Computed values

[SevenNet-l3i5 (machine-learned potential)] KLaRu₂O₆ (#123), biaxially strained by -1% in the (100) plane: average volume per atom = 12.5 Å^3/atom
[LDA+U] ZnSnO3 (R32): average volume per atom = 11.1 Å^3/atom
[MACE-MPA-0 (machine-learned potential)] Pt₂NiCu₃ (#164), biaxially strained by +1% in the (0001) plane: average volume per atom = 13.5 Å^3/atom
[MACE-MPA-0 (machine-learned potential)] CoCu (#166), uniaxial strain ε = -0.75% along [112̄0]: average volume per atom = 11.4 Å^3/atom
[PBE+D3(BJ)] BiTeI (bismuth telluroiodide) (#14): average volume per atom = 38.2 Å^3/atom
[DFT-PBE] B₃NP₂ (#156), uniaxial strain ε = +0.75% along [112̄0]: average volume per atom = 9.9 Å^3/atom
[EAM (force field)] B2 MgAu (Pm-3m): average volume per atom = 19.1 Å^3/atom; vs measured: volume 17.31 Å³/atom (diffraction)
[PET-MAD-S 1.6+D3(BJ) (machine-learned potential)] TiSn₂SiO₈ (#156), at 3 GPa: average volume per atom = 23.5 Å^3/atom
[vdW-DF-C09] MgZnO₂ (#156), biaxially strained by +1.5% in the (0001) plane: average volume per atom = 12.0 Å^3/atom
[GFN1-xTB (tight binding)] RuO2 (P42/mnm): average volume per atom = 10.6 Å^3/atom; vs measured: volume 10.46 Å³/atom (diffraction)
[PBE+D3(BJ)] Al2SeS (P-6m2): average volume per atom = 22.9 Å^3/atom
[DFT (LDA)] Si₂C₃ (#119): average volume per atom = 9.1 Å^3/atom